Simulation summary

crystal; space group; case; observed; theory; result
SnPtSbS₄Cl₃; No. 2; Ca dopant on a Sb site; -; the study of a defect (r²SCAN+rVV10, against HSE06's band edges); defect's formation energy in mid-gap, under the growth that favours it 0.68 eV
MgNaN; No. 129; -; -; DFT (r2SCAN); magnetic moment 0.00 μB per atom
Cu₃Nd₃Sb₄; No. 220; -; -; r²SCAN+rVV10; volume 22.8 Å³ per atom
Nb₉Ti₄Hf₃Ge₈C₁₂; No. 160; (0001) surface plane, slab: large; -; DFT (r2SCAN); adsorption energy of F by r2SCAN -0.70 eV
NiCuTe₂; No. 164; -; -; DFT (r2SCAN); "density 8.08 g/cm³; energy above competing phases 99 meV/atom; cohesive energy 3.34 eV/atom; states at Fermi level 0.56 per eV per atom"
Ca₃Ba₂Si₂N₆; No. 12; -; -; DFT (r2SCAN); "density 4.09 g/cm³; energy above competing phases 87 meV/atom; cohesive energy 4.90 eV/atom"
α-GaLiO₂; -; -; GaLiO2 (Pna21): band gap 5.6 eV (powder, optical band gap); G₀W₀@r²SCAN; "least direct gap by G0W0 from r2SCAN 7.09 eV; excess of the least direct gap over the band gap by G0W0 from r2SCAN 0.22 eV"
HfNa₂TeO₆; No. 14; -; -; derived from HSE06, and from the study of self-trapping (r²SCAN, with the carrier's self-interaction removed), with any spin-orbit correction; calculated band gap, with any spin-orbit shift, less the depth of the self-trapped electron's level 2.73 eV